Calculated properties

Q: What does MS0 give for VNi (space group No. 62)?
A: The DOS near E<sub>F</sub> (about ±0.4 eV) is 0.925 states/eV per atom.

Q: What does DFT-HSE06 give for a neutral Mn vacancy in MnAu5Cu (space group P4/mmm) (28-atom cell)?
A: The DOS near E<sub>F</sub> (about ±0.4 eV) is 0.194 states/eV per atom, the spin polarization ratio near the Fermi energy is 10.34 %, the total magnetic moment per cell is 14.72 μB and the maximum spin magnetic moment on a single atom is 4.593 μB.

Q: What does DFT-r2SCAN give for FeCo<sub>5</sub>Pt<sub>4</sub> (space group No. 38)?
A: The DOS near E<sub>F</sub> (about ±0.4 eV) is 0.811 states/eV per atom, the spin polarization ratio near the Fermi energy is -58.12 % and the maximum spin magnetic moment on a single atom is 3.070 μB.

Task: estimate the DFT-PBEsol result for Y<sub>5</sub>Ta<sub>2</sub>O<sub>12</sub> (space group No. 12).
Answer: DOS near E<sub>F</sub> (about ±0.4 eV) 0.065 states/eV per atom

Task: estimate the DFT-r2SCAN result for Sb substituting for Sn in MnZnSnO4 (space group Imma) (1 in 4).
Answer: DOS near E<sub>F</sub> (about ±0.4 eV) 0.226 states/eV per atom, total magnetic moment per cell 0.005 μB and maximum spin magnetic moment on a single atom 4.319 μB

Q: What does HSEsol give for TiNiAl<sub>5</sub> (space group No. 123)?
A: The DOS near E<sub>F</sub> (about ±0.4 eV) is 0.362 states/eV per atom.

Task: estimate the r2SCAN+SOC result for a Sn atom occupying a Ge lattice site (site 2 of 3) in IrGe<sub>4</sub> (space group No. 152) (site fraction 1/24).
Answer: DOS near E<sub>F</sub> (about ±0.4 eV) 0.210 states/eV per atom

Q: What does HISS+SOC give for FeAl<sub>6</sub>Si<sub>2</sub> (space group No. 189)?
A: The DOS near E<sub>F</sub> (about ±0.4 eV) is 0.234 states/eV per atom.

Task: estimate the DFT-r2SCAN result for ScMn<sub>6</sub>Ge<sub>6</sub> (space group No. 191).
Answer: DOS near E<sub>F</sub> (about ±0.4 eV) 0.392 states/eV per atom, spin polarization ratio near the Fermi energy -17.08 % and maximum spin magnetic moment on a single atom 2.439 μB
Experimentally, ScMn6Ge6 (P6/mmm) has an ordered moment of 2.12 μB (for Mn, 1.5 K, neutron powder diffraction).

Q: What does r2SCAN+rVV10+SOC give for a Nb atom occupying a Mo lattice site in IrMoO<sub>5</sub> (space group No. 38) (site fraction 1/4) (remark: doubtful: the average over energy may be far from the value at the Fermi level itself, and can even change the other way)?
A: The DOS near E<sub>F</sub> (about ±0.4 eV) is 0.262 states/eV per atom.

Q: What does AM05 give for a neutral Pd vacancy defect in Ca<sub>2</sub>Pt<sub>3</sub>PdAl<sub>4</sub> (space group No. 115) (40-atom supercell)?
A: The DOS near E<sub>F</sub> (about ±0.4 eV) is 0.454 states/eV per atom.

Task: estimate the DFT-PBEsol result for a neutral Hf vacancy defect in HfOsAs (space group No. 157) (27-atom supercell).
Answer: DOS near E<sub>F</sub> (about ±0.4 eV) 0.384 states/eV per atom